DFT results

Within DFT (r2SCAN), ε-W$_{2}$C (+0.8% uniaxial strain along [0001]) is found to have a length of lattice vector a of 5.221 Å, a cell length c of 4.786 Å, a density of 16.75 g cm⁻³, a mean nearest-neighbor separation of 2.104 Å, a minimum first-shell distance around W of 2.099 Å and a distance from W to its farthest first-shell neighbor of 2.121 Å. Experimentally, unstrained W2C (β) has a density of 17.2 g/cm³. Experimentally, unstrained W2C (ε-Fe2N type, P-31m) has a = 5.184, c = 4.721 Å (powder, quenched from 2370-2670 K, neutron diffraction).
ordered Ni$_{5}$Sn$_{0.5}$Si$_{0.5}$Se$_{2}$ (Cmmm) (-1.6% uniaxial strain along [001]) was studied in r2SCAN+rVV10, where its length of lattice vector a equals 5.146 Å, its b lattice parameter equals 17.93 Å, its cell length c equals 5.041 Å, its density equals 7.494 g cm⁻³, its mean nearest-neighbor separation equals 2.364 Å and its minimum first-shell distance around Ni equals 2.316 Å.
Within hybrid DFT (HSE06), LaCuO$_{2}$ (P6$_{3}$/mmc) is found to have a length of lattice vector a of 3.824 Å, a cell length c of 11.39 Å, a density of 5.397 g cm⁻³ and a mean nearest-neighbor separation of 1.970 Å.
Within DFT (r2SCAN), Ni$_{3}$AgSn$_{2}$Bi (Cm) is found to have a length of lattice vector a of 12.29 Å, a b lattice parameter of 4.194 Å, a cell length c of 5.075 Å, a density of 9.678 g cm⁻³, a mean nearest-neighbor separation of 2.582 Å and an angle β between the conventional lattice vectors a and c of 106.5 °.
Within DFT (r2SCAN), V$_{9}$Nb$_{2}$ (C2/m) (at 12 GPa) is found to have a length of lattice vector a of 14.09 Å, a b lattice parameter of 4.190 Å, a cell length c of 4.989 Å, a density of 7.263 g cm⁻³, a mean nearest-neighbor separation of 2.540 Å and a minimum first-shell distance around Nb of 2.600 Å.
Within DFT (r2SCAN), Y$_{2}$S$_{3}$ (Fddd) (+1% biaxial strain in the (001) plane) is found to have a length of lattice vector a of 8.034 Å, a b lattice parameter of 11.21 Å, a cell length c of 23.46 Å, a density of 3.447 g cm⁻³, a mean nearest-neighbor separation of 2.728 Å and a minimum first-shell distance around Y of 2.723 Å. In experiments on unstrained Y2S3 (monoclinic, P21/m), the density is 3.87 g/cm³ (theoretical density).
Within DFT (r2SCAN), ZrTiSi (P$\bar{6}$2m) is found to have a length of lattice vector a of 7.026 Å, a cell length c of 3.704 Å, a density of 5.259 g cm⁻³ and a mean nearest-neighbor separation of 2.669 Å.
Within DFT (r2SCAN), TaNb6 (I4/mmm) (+0.8% biaxial strain in the (001) plane) is found to have a length of lattice vector a of 3.329 Å, a cell length c of 22.92 Å, a density of 9.654 g cm⁻³, a mean nearest-neighbor separation of 2.865 Å, a minimum first-shell distance around Ta of 2.871 Å and a distance from Ta to its farthest first-shell neighbor of 2.871 Å.
Au$_{2}$GaPb$_{2}$ (Cmc2$_{1}$) (-2.25% uniaxial strain along [100]) was studied in DFT (r2SCAN), where its length of lattice vector a equals 4.223 Å, its b lattice parameter equals 13.70 Å, its cell length c equals 8.912 Å, its density equals 11.31 g cm⁻³, its mean nearest-neighbor separation equals 2.701 Å and its minimum first-shell distance around Ga equals 2.574 Å.
Within DFT (r2SCAN), PbTe$_{3}$ (P4/nmm) is found to have a length of lattice vector a of 4.513 Å, a cell length c of 13.15 Å, a density of 7.314 g cm⁻³ and a mean nearest-neighbor separation of 3.168 Å.
FeNi6Ge (P4/mmm) (+1.6% uniaxial strain along [001]) was studied in DFT-PBEsol, where its length of lattice vector a equals 3.494 Å, its cell length c equals 7.111 Å, its density equals 9.194 g cm⁻³, its mean nearest-neighbor separation equals 2.470 Å, its minimum first-shell distance around Ge equals 2.471 Å and its distance from Ge to its farthest first-shell neighbor equals 2.515 Å.
Within hybrid DFT (HSE06), SnCuYS3 (No. 11) ((001) biaxial strain, ε = +3%) is found to have a length of lattice vector a of 4.143 Å, a b lattice parameter of 10.56 Å, a cell length c of 6.577 Å, a density of 4.434 g cm⁻³, a mean nearest-neighbor separation of 2.465 Å and a minimum first-shell distance around Sn of 2.667 Å.
MnFe$_{2}$Ni (P4/mmm) was studied in DFT-PBEsol (remark: doubtful), where its length of lattice vector a equals 2.443 Å, its cell length c equals 7.038 Å, its density equals 8.910 g cm⁻³, its mean nearest-neighbor separation equals 2.443 Å, its minimum first-shell distance around Fe equals 2.443 Å and its distance from Fe to its farthest first-shell neighbor equals 2.482 Å.
Within DFT (r2SCAN), delafossite PdCoO$_{2}$ (R$\bar{3}$m) (+1% uniaxial strain along [0001]) is found to have a length of lattice vector a of 2.818 Å, a cell length c of 17.93 Å, a density of 7.974 g cm⁻³, a mean nearest-neighbor separation of 1.925 Å, a minimum first-shell distance around Pd of 2.016 Å and a distance from Pd to its farthest first-shell neighbor of 2.016 Å. As measured, unstrained PdCoO2 (3R delafossite, R-3m) has a = 2.83, c = 17.73 Å (300 K).
C$_{16}$H$_{30}$Si$_{2}$ (P$\bar{1}$) (at 1.5 GPa) was studied in r2SCAN+D3(BJ), where its length of lattice vector a equals 5.910 Å, its cell length c equals 8.622 Å, its density equals 1.207 g cm⁻³, its mean nearest-neighbor separation equals 1.149 Å, its minimum first-shell distance around Si equals 1.862 Å and its distance from Si to its farthest first-shell neighbor equals 1.882 Å. Experimentally, C16H30Si2 (P-1) has a = 6.363, b = 8.963, c = 9.157 Å (single crystal, 178 K, single-crystal X-ray diffraction, on the paper's own axes).
Within HSE06+D3, ZrS$_{3}$ (Cmcm) (+1% uniaxial strain along [001]) is found to have a length of lattice vector a of 5.110 Å, a b lattice parameter of 18.47 Å, a cell length c of 3.657 Å, a density of 3.606 g cm⁻³, a mean nearest-neighbor separation of 2.325 Å and a minimum first-shell distance around Zr of 2.602 Å. In experiments on unstrained ZrS3 (monoclinic, P21/m), the density is 3.66 g/cm³ (298 K).
Within DFT (r2SCAN), WRu$_{3}$CoSi$_{5}$ (P4mm) is found to have a length of lattice vector a of 2.911 Å, a cell length c of 14.51 Å, a density of 9.265 g cm⁻³ and a mean nearest-neighbor separation of 2.501 Å.
Within hybrid DFT (HSE06), spinel CdIn2O4 (Fd-3m) (at 8 GPa) is found to have a length of lattice vector a of 9.063 Å, a density of 7.246 g cm⁻³, a mean nearest-neighbor separation of 2.157 Å, a minimum first-shell distance around O of 2.156 Å, a distance from O to its farthest first-shell neighbor of 2.163 Å and a (V − V$_{0}$)/V$_{0}$ of -4.727 %. Experimentally, CdIn2O4 (spinel, Fd-3m) at ambient pressure has a = 9.167 Å and a density of 6.92 g/cm³ (powder).
SiBr$_{4}$ (I$\bar{4}$3m) (at 1 GPa) was studied in HSE06+D3, where its length of lattice vector a equals 7.115 Å, its density equals 3.206 g cm⁻³, its mean nearest-neighbor separation equals 2.182 Å, its minimum first-shell distance around Si equals 2.182 Å and its distance from Si to its farthest first-shell neighbor equals 2.182 Å. As measured, SiBr4 (phase not stated) at ambient pressure has a density of 3.292 g/cm³ (194 K, solid).
Y$_{7}$In$_{2}$Se$_{3}$ (C2/m) was studied in DFT (r2SCAN), where its length of lattice vector a equals 6.665 Å, its b lattice parameter equals 11.54 Å, its cell length c equals 8.789 Å, its density equals 5.528 g cm⁻³, its mean nearest-neighbor separation equals 2.927 Å and its angle β between the conventional lattice vectors a and c equals 104.7 °.
Pt$_{2}$PdFe$_{9}$ (P4/mmm) was studied in DFT-PBEsol, where its length of lattice vector a equals 3.674 Å, its cell length c equals 11.03 Å, its density equals 11.15 g cm⁻³, its mean nearest-neighbor separation equals 2.595 Å, its minimum first-shell distance around Fe equals 2.593 Å and its distance from Fe to its farthest first-shell neighbor equals 2.604 Å.
CoIrSb$_{2}$O$_{8}$ (P$\bar{1}$) (-1.5% biaxial strain in the (010) plane) was studied in DFT (r2SCAN), where its length of lattice vector a equals 4.487 Å, its b lattice parameter equals 5.349 Å, its cell length c equals 5.880 Å, its density equals 7.863 g cm⁻³, its mean nearest-neighbor separation equals 1.915 Å and its minimum first-shell distance around O equals 1.814 Å.
Within hybrid DFT (HSE06), ilmenite NiTiO3 (R-3) (-2% uniaxial strain along [0001]) is found to have a length of lattice vector a of 5.049 Å, a cell length c of 13.52 Å, a density of 5.159 g cm⁻³, a mean nearest-neighbor separation of 1.898 Å, a minimum first-shell distance around Ti of 1.862 Å and a distance from Ti to its farthest first-shell neighbor of 2.081 Å. When unstrained NiTiO3 (R-3) is measured, the density is 5.08 g/cm³. When unstrained NiTiO3 (ilmenite, R-3) is measured, a = 5.031, c = 13.788 Å (298 K).
CaGa$_{4}$O$_{7}$ (C2/c) (+2.4% uniaxial strain along [100]) was studied in DFT (r2SCAN), where its length of lattice vector a equals 13.47 Å, its b lattice parameter equals 9.072 Å, its cell length c equals 5.621 Å, its density equals 4.331 g cm⁻³, its mean nearest-neighbor separation equals 1.874 Å and its minimum first-shell distance around Ca equals 2.326 Å.